{"formula": "ilmenite CoO3Ti", "xc": "r2SCAN", "remark": "without LO-TO splitting", "highest optical phonon frequency at Γ [cm⁻¹]": 680, "lab value": "highest zone-centre phonon = 695 cm⁻¹ (powder, Raman spectroscopy)"}